HSEsol gives CuScSe2 (P3m1) a heat of formation of -1.3 eV/atom. DFT (PBE) predicts that CsFe₂P₂ (I4/mmm, no. 139) has a volume per atom of 21 Å³ per atom. HSEsol predicts that BaCuScTe3 (Cmcm) has a volume per atom of 28 Å³ per atom. r2SCAN+U predicts that Na₃Mn₂O₅ (P1̄, no. 2) has a volumetric mass density of 4.02 g/cm³ and a formation energy with respect to competing phases of 31 meV per atom. r2SCAN meta-GGA gives CeFe₈Co₄ (I4/mmm, no. 139) a magnetic moment per atom of 2.1 Bohr magnetons per atom. LAK predicts that LiMgP (Fddd) has a magnetic moment per atom of 0.0 Bohr magnetons per atom. DFT (PBE) predicts that βII-Li₂ZnSiO₄ has a calculated band-gap energy of 3.8 eV. r2SCAN meta-GGA gives CsMo₂F₇ (P4/nbm, no. 125) a heat of formation of -2.7 eV/atom. r2SCAN+rVV10 predicts that Rb₂SiH₆ (Fm3̄m, no. 225) has a volume per atom of 14 Å³ per atom. HSEsol predicts that BaYCuTe₃ (Cmcm, no. 63) has a heat of formation of -1.5 eV/atom. DFT (PBE) gives GaCr₃MoSe₈ (Cm, no. 8) a volume per atom of 20 Å³ per atom. r2SCAN meta-GGA predicts that Na2S (C2/c) has a volume per atom of 23 Å³ per atom. Experiment gives Na2S (Fm-3m) a volume of 23.39 Å³/atom (diffraction).